DFT results

Q: What does GLLB-SC give for GeSi5C6 (P3m1, #156) (+3% strain along the [11-20] axis, no transverse cell relaxation)?
A: The conduction-band effective mass is 0.43 m_e.

Task: estimate the r2SCAN result for rock salt ErSb (Fm-3m, #225).
Answer: cell volume per atom 29.8 Å³ per atom
Experiment gives ErSb (Fm-3m) a volume of 28.46 Å³/atom (diffraction).

Q: What does PET-MAD-S 1.6 (machine-learned potential) give for ordered In0.25Ga0.75Sb (Pm, #6) (-1.5% [001] uniaxial strain)?
A: The cell volume per atom is 30.2 Å³ per atom.

Q: What does PBEsol give for TiTa3Co8 (P-4m2, #115) (using the TiMo3Co8 cell parameters)?
A: The density of states N(E) averaged over approximately E_F ± 0.4 eV is 1.344 states/eV per atom, the DOS spin polarization near E_F is -9.42 % and the largest single-site spin moment (m_max) is 0.301 μB.

Task: estimate the r2SCAN+D3(BJ) result for Zn3InScO6 (R3m, #160) (using the Zn3InAlO6 cell parameters).
Answer: conduction-band effective mass 0.28 m_e

Q: What does PBEsol give for Co4Ag (C2, #5) ([100], [010] shear strain component = +6.75%)?
A: The nearest-neighbor distance averaged over all atoms is 2.391 Å, the shortest Co–neighbor distance in the first coordination shell is 2.342 Å and the largest Co–ligand distance in the first coordination shell is 3.094 Å.

Task: estimate the LDA result for SnF2 (Fm-3m, #225).
Answer: lowest optical phonon frequency at Γ (imaginary shown as negative) 47.01 cm⁻¹, average ε_∞ 3.938, long-wavelength refractive index n_∞ averaged over polarisation directions 1.984 and linear birefringence (e-ray index minus o-ray index) 0.000

Q: What does PBE+D3(BJ) give for CuI (P3m1)?
A: The ΔE_f is -0.30 eV/atom.
Measurements on CuI (F-43m) find a formation enthalpy of -67.8 kJ/mol, or -0.351 eV/atom (298.15 K).

Task: estimate the PET-MAD-S 1.6 (machine-learned potential) result for Cu2AuAl (F-43m).
Answer: ΔE_f -0.21 eV/atom

Q: What does PBEsol give for shandite-type Co3Sn2S2 (ferromagnetic (0001) sheets with alternating magnetization)?
A: The density of states N(E) averaged over approximately E_F ± 0.4 eV is 0.572 states/eV per atom, the largest single-site spin moment (m_max) is 0.146 μB and the energy relative to the ferromagnetically initialized state is 7.60 meV per Co atom.
In the lab, Co3Sn2S2 (rhombohedral shandite, R-3m) shows an ordered moment of 0.3 μB (for Co, earlier transport measurements as cited).

Task: estimate the LDA result for SnSi2O6 (C222).
Answer: conduction-band effective mass 1.75 m_e

Task: estimate the PET-MAD-S 1.6 (machine-learned potential) result for ordered CoGa0.5Al0.5 (P4/mmm, #123) (biaxial ε_∥ = +1.6%, (100) plane).
Answer: cell volume per atom 11.6 Å³ per atom

Q: What does LDA give for MoSSe (P-3m1)?
A: The cell volume per atom is 18.1 Å³ per atom.

Q: What does BLYP give for MnSnCl6 (R3)?
A: The total magnetic moment per atom is 0.62 μB per atom.

Task: estimate the LDA result for ScMn2 (P63/mmc, #194) (using the TaMn2 cell parameters).
Answer: density of states N(E) averaged over approximately E_F ± 0.4 eV 1.087 states/eV per atom

Task: estimate the PET-OMat-S (machine-learned potential) result for CrNbO4 (Cmmm, #65).
Answer: bulk elastic modulus 196 GPa
Experiment gives CrNbO4 (alloy, P42/mnm) a bulk modulus of 180 GPa.

Q: What does GFN1-xTB (tight binding) give for Co4GeSi3 (R3) (+3.38% shear strain between [11-20] and [0001])?
A: The strain energy E_s is 3.259 meV atom⁻¹ and the shearing stress (τ) is 2.669 GPa.

Task: estimate the r2SCAN result for NaLaHfSnO6 (I-4, #82) (+1.6% strain along the [110] axis, no transverse cell relaxation).
Answer: nearest-neighbor distance averaged over all atoms 2.155 Å, shortest La–neighbor distance in the first coordination shell 2.474 Å and largest La–ligand distance in the first coordination shell 2.477 Å

Q: What does LDA give for CdZnV2O7 (C2, #5) (+2.25% biaxial strain in (001), no Poisson relaxation)?
A: The nearest-neighbor distance averaged over all atoms is 1.786 Å, the shortest Zn–neighbor distance in the first coordination shell is 2.082 Å and the largest Zn–ligand distance in the first coordination shell is 2.159 Å.

Task: estimate the LDA result for TaReS3Te (P3m1, #156) (remark: doubtful: it includes the strain energy of another functional's geometry).
Answer: ΔE_f -0.71 eV/atom

Task: estimate the WC result for a two-dimensional crystal of HfSnSe2Te2.
Answer: density of states N(E) averaged over approximately E_F ± 0.2 eV 0.269 states/eV per atom

Task: estimate the PBE result for InGaAlSb3 (P3m1, #156).
Answer: cell volume per atom 32.1 Å³ per atom

Task: estimate the r2SCAN result for LaFe4Sb12 (Im-3, #204).
Answer: total magnetic moment per atom 0.06 μB per atom

Task: estimate the PET-OMAD-S (machine-learned potential) result for PbGe7 (P3m1, #156).
Answer: cell volume per atom 24.9 Å³ per atom

Q: What does PBE give for FeMnPdNi (Pmmm, #47)?
A: The largest Mn–ligand distance in the first coordination shell is 2.685 Å.

Q: What does PBE0@PBE give for ordered SnGe0.5Si1.5N4 (Pm, #6) (biaxial ε_∥ = -1%, (001) plane)?
A: The calculated direct band gap is 4.004 eV.

Task: estimate the rigid-ion Morse (force field) result for MgAl2ZrO6 (R32) (at 6 GPa).
Answer: cell volume per atom 9.3 Å³ per atom

Task: estimate the r2SCAN result for BiScO3 (R3c, #161) (pressure: 5 GPa) (remark: without LO-TO splitting).
Answer: highest optical phonon frequency at Γ 694 cm⁻¹

Task: estimate the PBEsol result for Ti2PbC (P63/mmc, #194) (biaxial ε_∥ = -0.75%, (0001) plane).
Answer: density of states N(E) averaged over approximately E_F ± 0.2 eV 0.512 states/eV per atom, strain energy E_s 2.190 meV atom⁻¹ and average in-plane stress (tensile positive) -2.492 GPa

Task: estimate the PBEsol result for PtPdSi (F-43m, #216) (using the PtCoSi cell parameters).
Answer: elastic constant C44 76.89 GPa, ν (Hill average) 0.407, speed of sound (longitudinal, polycrystalline) 5.752 km s⁻¹, v_t (polycrystal) 2.281 km s⁻¹ and Debye temperature (elastic) 323.2 K

Task: estimate the HSE06 result for a two-dimensional crystal of AlGaCdS4 (using the AlGaMgS4 cell parameters) (remark: doubtful: this k-mesh is coarse for a metal).
Answer: vacuum work function 6.92 eV

Q: What does PBEsol give for Mo2Ru3 (P-3m1, #164) (pressure: 10 GPa)?
A: The density of states N(E) averaged over approximately E_F ± 0.2 eV is 0.948 states/eV per atom.